crystal  space group  system  theory  remark  result  measured
Ba$_2$Se$_3$S  P1  -  PBE  doubtful  m$_e$* 0.22 mₑ  -
H-LaBO$_3$  -  (010)-oriented surface, 7.7 Å slab  r²SCAN  -  calculated band-gap energy 4.18 eV  -
LiZrSiP  P4/nmm  Zn-on-Li substitution (Zn$_{Li}$), sublattice concentration 1/8  LDA  -  unit-cell parameter a 3.543 angstrom; length of lattice vector c 9.559 angstrom; ⟨d⟩ from the doped site to its 8 NNs 2.481 angstrom; relative change in volume per atom -0.056 %  -
1T-SnSSe  -  Br-on-S substitution (Br$_{S}$), sublattice concentration 1/9  r²SCAN  doubtful: it includes the strain energy of another functional's geometry  energy of substitution -0.05 eV  -
MgCdZnS$_3$  P3m1  In-on-Cd substitution (In$_{Cd}$) (site 2 of 2), sublattice concentration 1/6  PBE  -  unit-cell parameter a 4.020 angstrom; length of lattice vector c 19.92 angstrom; ⟨d⟩ from the doped site to its 4 NNs 2.587 angstrom; relative change in volume per atom 1.062 %  -
In$_3$PAsSb  Imm2  neutral vacancy on the P sublattice (V$_{P}$), pure-element reservoirs, 30-atom supercell  SevenNet-0 (machine-learned potential)  -  formation energy E$_f$ 1.43 eV  -
PtNiGe$_2$  P2$_1$/m  -  LDA  -  density of states N(E) averaged over approximately E$_F$ ± 0.2 eV 0.353 states/eV per atom  -
TiNbRu4Al2  R-3m  Ge substituting for Al, 1 in 8  r2SCAN+D3(BJ)+SOC  doubtful: it includes the strain energy of another functional's geometry  energy of substitution 0.19 eV  -
galena (PbS)  Fm$\bar{3}$m  (001)-oriented surface, 6.0 Å slab  r²SCAN  -  surface energy γ 0.14 J/m2  -
Sc$_2$InCu$_3$O$_6$  C2/m  -  LDA  -  energy relative to the composition-weighted average of ScCuO$_2$ and InCuO$_2$ in their R$\bar{3}$m forms 25.16 meV/atom  -
GaAl$_3$PSbAs$_2$  Pm  -  r²SCAN  -  harmonic mean of the directional hole effective masses 0.288 mₑ; energy relative to the composition-weighted average of GaAl$_3$PAs$_3$ and GaAl$_3$PSb$_3$ in their Pm forms 27.11 meV/atom  -
Mg3In2SiO8  P1  -  r²SCAN  -  calculated max. energy gap near E$_F$ 3.033 eV; calculated ε(lowest unoccupied) − ε(highest occupied) 3.033 eV  -
zinc-blende ZnS  F-43m  (110) surface, 7.6 Å film  PBEsol  -  electron affinity 3.58 eV  electron affinity 3.8 eV ((110) face, photoemission ionisation energy minus band gap)
K4Na4AsPCl2  Pm  -  PET-OMat-S (machine-learned potential)  -  ΔH$_f$ -0.85 eV/atom  -
zinc-blende InBi  -  (110)-oriented surface, 4.7 Å slab  PET-OMat-S (machine-learned potential)  -  surface energy γ 0.22 J/m2  -
InGaO$_3$  R$\bar{3}$  (0001)-oriented surface, 9.4 Å slab  PBEsol  -  calculated band-gap energy 1.86 eV  bulk InGaO3 (β-Ga2O3 type, C2/m): band gap 3.3 eV (approximate)
RuCoSi$_2$  -  film with its surfaces parallel to the (001) planes, thickness ~9 Å, Ni replacing the outermost Ru atoms  PBEsol  -  work function 4.70 eV  -
SC16 GaAs  -  (001)-oriented surface, 10.6 Å slab  LDA  doubtful: it includes the strain energy of another functional's geometry  surface energy γ 0.68 J/m2  GaAs (F-43m): surface energy 0.87 J/m² ((110) face, fracture energy, fracture experiments)
GaAlN2  R3m  C substituting for N (next to 1 Al and 3 Ga), 1 in 14  SevenNet-0 (machine-learned potential)  -  energy of substitution 3.21 eV  -
Mg$_3$Zn$_2$O$_5$  C2/m  (100)-oriented surface, 12.9 Å slab  rigid-ion Morse (force field)  -  surface energy γ 2.77 J/m2  -
Sn$_2$PtS$_3$Se$_3$  -  neutral vacancy on the S sublattice (V$_{S}$) (site 1 of 3) in a sheet, pure-element reservoirs, 27-atom supercell  PBE  -  formation energy E$_f$ 1.64 eV  -
SiSn  P6$_3$mc  (10$\bar{1}$0)-oriented surface, 11.0-Å-thick slab passivated with hydrogen  r2SCAN+D3(BJ)  -  electron affinity 3.55 eV  -
Ag$_2$AlGaAs$_2$I$_2$  C2  (100)-oriented surface, 12.3 Å slab  r²SCAN  -  valence band maximum below the vacuum level 5.21 eV  -
GaSb  -  (110)-oriented surface, 17.6 Å slab  PBE  -  average nearest-neighbor distance 2.680 angstrom; slab thickness between the outermost nuclei 15.91 angstrom; shortest nearest-neighbor distance 2.660 angstrom  -
AlP  I-4m2  Ge substituting for P, under -0.8% of biaxial strain in the (001) plane, 1 in 27  PBEsol  doubtful  total spin moment per cell 0.498 μ_B; maximum local spin moment 0.099 μ_B  -
PtCuAl4  I422  (100) surface, 12.2 Å film  EAM (force field)  -  surface energy γ 1.25 J/m2  -
HfNiAl  P$\bar{6}$2m  -  PET-OMat-S (machine-learned potential)  -  ΔH$_f$ -0.64 eV/atom  -
ordered W0.5Mo0.5PAs  Cm  neutral arsenic on the tungsten site, 36-atom cell  r2SCAN+rVV10  -  density of states N(E) averaged over approximately E$_F$ ± 0.4 eV 0.235 states/eV per atom  -
Ni$_2$AuSn  Fm$\bar{3}$m  (110)-oriented surface, 4.4 Å slab  PBE  -  surface energy γ 0.98 J/m2  -
SnPtS2Se2  Pm  sheet, 1 layer  PBE+D3(BJ)  -  cleavage energy E$_{cl}$ 0.46 J/m2  -
IrSbTe  Pca2$_1$  (100)-oriented surface, 12.8 Å slab  PBE  doubtful: it includes the strain energy of another functional's geometry  surface energy γ 0.99 J/m2  -
Pb$_2$ZrTiO$_6$  Imm2  -  PBEsol  -  ΔH$_f$ -2.50 eV/atom  -